Task: estimate the PBEsol result for WPtPd (Imm2).
Answer: cell length a 2.756 Å, b-axis lattice constant 3.921 Å, c-axis lattice parameter 8.203 Å, calculated density 18.18 g/cm3, average distance from each atom to its closest neighbor 2.709 Å and min. W–1NN distance 2.742 Å

Q: What does PBE+U give for K2VTa6O18 (C2/m)?
A: The cell length a is 13.15 Å, the b-axis lattice constant is 7.606 Å, the c-axis lattice parameter is 8.293 Å and the β (conventional cell) is 90.70 deg.

Q: What does PBE give for In5AlN6 (P3m1) (under biaxial strain of -0.75% in the (0001) plane)?
A: The cell length a is 3.471 Å, the c-axis lattice parameter is 17.17 Å, the calculated density is 6.352 g/cm3, the average distance from each atom to its closest neighbor is 2.097 Å, the min. Al–1NN distance is 1.882 Å and the longest Al bond length in the first coordination shell is 2.069 Å.

Q: What does PBE give for CrFeO3 (R32) (under biaxial strain of +2.25% in the (11-20) plane)?
A: The cell length a is 5.080 Å, the c-axis lattice parameter is 13.98 Å, the calculated density is 5.079 g/cm3, the average distance from each atom to its closest neighbor is 1.958 Å, the min. Cr–1NN distance is 1.947 Å and the longest Cr bond length in the first coordination shell is 2.062 Å.
As measured, unstrained CrFeO3 (R-3c) has a density of 5 g/cm³.

Task: estimate the PBE result for Li2NiMn3O8 (R-3m) (under biaxial strain of -0.5% in the (0001) plane) (remark: not the ground state).
Answer: cell length a 5.742 Å, c-axis lattice parameter 14.55 Å, calculated density 4.380 g/cm3, average distance from each atom to its closest neighbor 1.926 Å, min. Mn–1NN distance 1.907 Å and longest Mn bond length in the first coordination shell 1.947 Å

Task: estimate the PBE result for rutile MoO2 (P42/mnm).
Answer: cell length a 4.668 Å, c-axis lattice parameter 3.196 Å, calculated density 6.100 g/cm3 and average distance from each atom to its closest neighbor 2.013 Å
In the lab, it shows a = 4.847, c = 2.814 Å (diffraction). In the lab, MoO2 (tugarinovite, P21/c) shows a density of 6.46 g/cm³.

Task: estimate the PBEsol result for Cu3In2AlO6 (C2/m) (under biaxial strain of +3% in the (010) plane).
Answer: cell length a 15.33 Å, b-axis lattice constant 3.050 Å, c-axis lattice parameter 6.953 Å, calculated density 5.869 g/cm3, average distance from each atom to its closest neighbor 1.946 Å and min. In–1NN distance 2.171 Å

Task: estimate the PBE result for Ag (C2/m) (+1.2% biaxial strain in the (001) plane).
Answer: cell length a 4.162 Å, b-axis lattice constant 4.219 Å, c-axis lattice parameter 2.901 Å, calculated density 10.01 g/cm3, average distance from each atom to its closest neighbor 2.901 Å and min. Ag–1NN distance 2.901 Å
Measurements on unstrained Ag (Fm-3m) find a density of 10.52 g/cm³ (given as specific gravity).

Q: What does PBE give for 21R-carborundum (under biaxial strain of +2.4% in the (0001) plane)?
A: The cell length a is 3.169 Å, the c-axis lattice parameter is 52.91 Å, the calculated density is 3.038 g/cm3, the average distance from each atom to its closest neighbor is 1.903 Å, the min. Si–1NN distance is 1.901 Å and the longest Si bond length in the first coordination shell is 1.932 Å.
Experiment gives unstrained SiC (21R, R3m) a = 3.08, c = 52.89 Å. Experiment gives unstrained SiC (phase not stated) a density of 3200 kg/m³ (filament).

Q: What does PBEsol give for cubic perovskite lead titanium oxide (starting from the Pm-3m structure)?
A: The cell length a is 3.920 Å, the calculated density is 8.355 g/cm3, the average distance from each atom to its closest neighbor is 2.122 Å and the shortest Pb–X distance (X any atom) is 2.772 Å.
Experimentally, it has a = 3.961 Å (cubic perovskite). Experimentally, PbTiO3 (P4mm) has a density of 7.9 g/cm³ (single crystal).

Task: estimate the r2SCAN result for Hf4TiC5 (Immm).
Answer: cell length a 3.241 Å, b-axis lattice constant 4.585 Å, c-axis lattice parameter 16.19 Å, calculated density 11.35 g/cm3, average distance from each atom to its closest neighbor 2.273 Å and min. Hf–1NN distance 2.271 Å

Q: What does PBEsol give for NbVNi6 (C2/m) (uniaxial strain ∥ [001]: -2%)?
A: The cell length a is 8.081 Å, the b-axis lattice constant is 3.571 Å, the c-axis lattice parameter is 6.925 Å, the calculated density is 9.118 g/cm3, the average distance from each atom to its closest neighbor is 2.459 Å and the min. Nb–1NN distance is 2.533 Å.

Q: What does PBE give for Li2Sr4Mn3P6 (Cmcm)?
A: The cell length a is 4.255 Å, the b-axis lattice constant is 18.83 Å and the c-axis lattice parameter is 15.88 Å.

Q: What does LDA give for TiTa5Al2C4 (P3m1) (uniaxial strain ∥ [11-20]: -1.6%)?
A: The cell length a is 3.067 Å, the c-axis lattice parameter is 18.88 Å, the calculated density is 11.50 g/cm3, the average distance from each atom to its closest neighbor is 2.252 Å, the min. Ti–1NN distance is 2.068 Å and the longest Ti bond length in the first coordination shell is 2.081 Å.

Q: What does r2SCAN give for Pd2Ni2GeSi3 (Pm) (+1.5% biaxial strain in the (010) plane)?
A: The cell length a is 5.527 Å, the b-axis lattice constant is 3.334 Å, the c-axis lattice parameter is 6.016 Å, the calculated density is 7.296 g/cm3, the average distance from each atom to its closest neighbor is 2.366 Å and the min. Ge–1NN distance is 2.418 Å.

Q: What does PBE+D3(BJ) give for Mo2SSe3 (P-3m1) (under biaxial strain of -0.8% in the (0001) plane)?
A: The cell length a is 3.218 Å, the c-axis lattice parameter is 25.23 Å, the calculated density is 6.764 g/cm3, the average distance from each atom to its closest neighbor is 2.481 Å, the min. Mo–1NN distance is 2.406 Å and the longest Mo bond length in the first coordination shell is 2.524 Å.

Task: estimate the PBEsol result for LaYNb2O8 (C2) (+4.5% biaxial strain in the (010) plane).
Answer: cell length a 7.433 Å, b-axis lattice constant 10.80 Å, c-axis lattice parameter 5.337 Å, calculated density 5.532 g/cm3, average distance from each atom to its closest neighbor 1.975 Å and min. O–1NN distance 1.856 Å

Task: estimate the r2SCAN result for WMo2 (P-3m1).
Answer: cell length a 4.471 Å, c-axis lattice parameter 2.737 Å, calculated density 13.16 g/cm3, average distance from each atom to its closest neighbor 2.735 Å, min. W–1NN distance 2.737 Å and longest W bond length in the first coordination shell 2.740 Å

Q: What does PBEsol give for bismuth(III) phosphate (Cmcm) (under biaxial strain of +0.75% in the (010) plane)?
A: The cell length a is 7.047 Å, the b-axis lattice constant is 6.318 Å, the c-axis lattice parameter is 7.240 Å, the calculated density is 6.263 g/cm3, the average distance from each atom to its closest neighbor is 1.687 Å and the min. Bi–1NN distance is 2.388 Å.
Experimentally, unstrained BiPO4 (P21/m) has a density of 6.323 g/cm³.

Q: What does PBE+U give for Mg2Nb2VO8 (C2/c)?
A: The cell length a is 19.33 Å, the b-axis lattice constant is 6.044 Å, the c-axis lattice parameter is 5.211 Å and the β (conventional cell) is 90.80 deg.

Q: What does PBEsol give for TiNbO4 (Cmmm) (under biaxial strain of -1% in the (100) plane)?
A: The cell length a is 6.647 Å, the b-axis lattice constant is 6.693 Å, the c-axis lattice parameter is 2.924 Å, the calculated density is 5.228 g/cm3, the average distance from each atom to its closest neighbor is 1.968 Å and the min. Ti–1NN distance is 1.956 Å.

Task: estimate the PBEsol result for CaMg3H8 (Immm) (at 3 GPa).
Answer: cell length a 6.290 Å, b-axis lattice constant 6.206 Å, c-axis lattice parameter 6.501 Å, calculated density 1.584 g/cm3, average distance from each atom to its closest neighbor 1.918 Å and min. H–1NN distance 1.859 Å

Task: estimate the PBE result for SnBi2Te4 (I-4m2).
Answer: cell length a 6.322 Å, c-axis lattice parameter 12.57 Å, calculated density 6.918 g/cm3, average distance from each atom to its closest neighbor 3.145 Å, min. Bi–1NN distance 3.140 Å and longest Bi bond length in the first coordination shell 3.161 Å
Experiment gives SnBi2Te4 (trigonal, R-3m) a density of 7.49 g/cm³ (calculated from lattice parameters).

Task: estimate the r2SCAN result for Pb3Zr2TiO9 (Amm2) (under biaxial strain of -3% in the (100) plane).
Answer: cell length a 4.158 Å, b-axis lattice constant 16.90 Å, c-axis lattice parameter 5.744 Å, calculated density 8.197 g/cm3, average distance from each atom to its closest neighbor 2.058 Å and min. Pb–1NN distance 2.384 Å